Computed values

Crystal, Symmetry, Functional, Cell volume per atom [Å3/atom], measured
monoclinic Hf3Ta9In10, "C2/m, no. 12", SevenNet-0 (machine-learned potential), 21, -
tetragonal In (indium), "I4/mmm, no. 139", DFT-PBEsol, 26, volume = 25.49 Å³/atom (diffraction)
monoclinic ZrSi2N4, "P21/m, no. 11", GFN1-xTB (tight binding), 13, -
TiSiO4, P2, DFT-PBEsol, 16, -
trigonal Ag2Al3, "P-3m1, no. 164", EAM (force field), 19, -
GaAs (gallium(III) arsenide), -, bond-order (force field), 23, volume = 22.59 Å³/atom (diffraction)
monoclinic Al5InP2As3Sb, "Cm, no. 8", DFT-r2SCAN, 24, -
monoclinic ordered Ge1.5Sn1.5N4, "Pm, no. 6", DFT-r2SCAN, 14, -